Simulation summary

2H-SnS2 in P-3m1, trigonal, isolated sheet, layer count 4 by HSE06@PBE -> ionization potential 7.2 eV [observed: SnS2 (P-3m1): ionisation energy 6.54 eV]
TaNb3C2N2 in Pm, monoclinic, substitutional B on the C site (next to 4 Nb and 2 Ta), 25% B doping by r2SCAN meta-GGA -> near-Fermi-level density of states (DOS, window half-width ≈ 0.4 eV) 0.542 states/eV per atom
GaAlN2 in Cm, monoclinic, neutral N vacancy (site 1 of 4), in-plane biaxial strain of -3.6%, (100) orientation (parent hexagonal {0001}), 32-atom simulation cell, elemental phases as reference by DFT (PBE) -> E_f 4.2 eV
AlN in F-43m, cubic by r2SCAN+D3(BJ) -> theoretical energy band gap 3.9 eV [observed: band gap 5.34 eV (zincblende)]
Ag2HgSiTe4 in I-42m by MACE-MPA-0 (machine-learned potential) -> ΔE_f -0.1 eV atom⁻¹
CsRbI2, (11-20) slab, ~11 Å thick ({110} of the parent cubic lattice) by HSE06 hybrid DFT -> theoretical lowest direct band-gap energy E_dir 4.363 eV
LaMnSi2 in Cmcm, orthorhombic, (001) surface plane, slab thickness = 8.1 Å by DFT (PBE) -> near-Fermi-level density of states (DOS, window half-width ≈ 0.2 eV) 0.644 states/eV per atom, DOS spin polarization near E_F -13.28 %, maximum atom-resolved spin moment 2.946 μB
C in R-3m, rhombohedral, isolated sheet, layer count 2 by rVV10 -> electron work function 4.3 eV [observed: C (graphene, P63/mmc): work function 4.34 eV (monolayer, film)]
Ga3Al3N5P in P3m1, Mg substituting for Al (site 2 of 3), 1 in 9 by r2SCAN meta-GGA -> ΔE_sub 0.6 eV
GaAlO3 in R3c by PBE+D3 -> theoretical largest gap near E_F 3.901 eV, theoretical highest occupied to lowest unoccupied eigenvalue gap 3.901 eV [observed: GaAlO3 (alloy, R-3c): band gap 6.45 eV (film, XPS energy-loss onset)]
TaNb2Al9 in Immm, (001) surface, 5.7 Å film by DFT (PBEsol) -> electron work function 4.5 eV
Pb3SSe2 in P-3m1, (11-20) surface, 4.3 Å film by DFT (PBEsol) -> theoretical lowest direct band-gap energy E_dir 1.821 eV
Na2Te in Pnma, orthorhombic by MACE-MPA-0 (machine-learned potential) -> atomic volume 30 Å^3/atom [observed: Na2Te (Fm-3m): volume 32.60 Å³/atom (diffraction)]
Ga3Al2AsSb4 in Imm2, orthorhombic by SevenNet-0 (machine-learned potential) -> frequency of the lowest Γ-point optical mode (negative values denote imaginary frequencies) 41.59 cm^-1
Pb3SnO4 in Pm, monoclinic, isolated sheet, layer count 2 by HSE06@PBE (remark: doubtful) -> electron affinity χ 3.2 eV
NiSbS in P213, (001) surface, 8.8 Å film by DFT (PBEsol) -> ⟨d_NN⟩ 2.332 angstrom, film thickness (nucleus to nucleus) 7.423 angstrom, shortest interatomic distance 2.224 angstrom